Computed values

r²SCAN run on Hf3C2O (C2/m), (10-2) surface finished: electron work function = 2.51 eV
r2SCAN+U run on NaBi2FeO6 (R3, #146) finished: magnetic moment per atom = 0.00 Bohr magnetons per atom
r2SCAN+rVV10 run on hexagonal La2O3 (P-3m1, #164) finished: enthalpy of formation = -3.74 eV per atom; vs experimental value: formation enthalpy = -1794.1 kJ/mol (298 K)
r²SCAN run on Ba3Zn4 (Cmcm, #63) finished: enthalpy of formation = -0.17 eV per atom
r²SCAN run on ordered Ga1.5Al0.5O3 (P-1, #2) finished: bulk elastic modulus = 188 GPa
r2SCAN+rVV10 run on perovskite BaZrS3 (Pnma, #62) finished: crystallographic density D_x = 4.34 g/cm^3, energy above the lowest-energy combination of other phases = -32 meV atom⁻¹, crystal binding energy relative to isolated atoms = 5.65 eV per atom
r²SCAN run on cubic perovskite BaNbO3 finished: r.m.s. velocity on the Fermi surface = 6.82 10⁵ m/s
r2SCAN+rVV10 run on Ag2HgSiTe4 (I-42m, #121), (101) face finished: E_surf = 0.36 J/m^2
r²SCAN run on Cu3VSe4 (P-43m, #215), (100) face (remark: may be polar) finished: E_surf = 0.62 J/m^2
r2SCAN+rVV10 run on double perovskite Cs2NaBiBr6 finished: volume per atom = 36.4 Å³/atom
Boltzmann equation in r2SCAN run on orthorhombic MgSiO3 perovskite finished: proportion of κ_L due to wave-like phonon tunnelling at 300 K (Boltzmann equation, r2SCAN) = 5.24 %, κ_L,max/κ_L,min at 300 K (r2SCAN, BTE) = 1.09, r2SCAN BTE phonon thermal conductivity κ_ph in the direction of poorest heat conduction at 300 K = 15.13 W m-1 K-1, r2SCAN Boltzmann-equation mean phonon linewidth relative to frequency at 300 K = 1.16 %, isotropic average of the lattice thermal conductivity tensor at 300 K (Boltzmann transport, r2SCAN meta-GGA) = 15.90 W m-1 K-1, direction-averaged κ_L (r2SCAN, 300 K, 20 nm grains) = 6.6 W m-1 K-1; vs experimental value: thermal conductivity = 5.1 W/(m K) (polycrystal, 295 K)
r2SCAN with the gap of HSE06, with independent particles run on CaNiPd3O8 (R-3m, #166) finished: k (film, λ = 193 nm) = 1.70, refractive index n of the film at 193 nm = 1.97, thickness for OD 3 at 193 nm = 62 nm